{"compound": "α-aluminum(III) oxide", "space_group": "R-3c", "system": "neutral aluminum vacancy, calculated in a cell of 40 atoms", "method": "DFT (PBE)", "net spin moment of the cell [μB]": 3, "largest spin moment on one atom [μB]": 0.372}
{"compound": "orthorhombic tungsten rhenium oxide WReO6", "space_group": "Pmma", "system": "nitrogen dopant on an oxygen site (site 5 of 5), on 1 of 24 sublattice sites", "method": "DFT (PBEsol)", "density of states within about 0.4 eV of the Fermi level [states/eV per atom]": 0.140}
{"compound": "delta-AuSn", "space_group": "P63/mmc", "system": "(10-10) surface, 15.3 Å film", "method": "DFT (PBE)", "surface energy [J/m²]": 0.52}
{"compound": "BN", "space_group": "P-6m2", "system": "sheet, 2 layers", "method": "DFT (PBE)", "calculated smallest direct gap [eV]": 4.532, "experiment": "BN (hexagonal (h-BN), P63/mmc): smallest direct gap = 6.4 eV (film, 300 K, photocurrent spectroscopy)"}